Task: estimate the r²SCAN+rVV10 result for a 2D slab of PbGeI₄ in No. 12 (N = 4 layers).
Answer: cleaving energy 0.21 J m-2

Q: What does r2SCAN give for a NiCo₂Ru(112̄0) slab in No. 187 (t_film = 6.4 Å)?
A: The work function φ is 4.39 eV.

Task: estimate the r2SCAN result for a NiPtHf₂Si₂(112̄0) slab in No. 160 (t_film = 6.3 Å).
Answer: work function φ 4.16 eV

In the lab, bulk In3Ir (P42/mnm) shows a band gap of 0 eV (metallic, no gap).
Task: estimate the HSE06 result for an In₃Ir(010) slab in No. 62 (t_film = 4.2 Å).
Answer: calculated E_gap 0.00 eV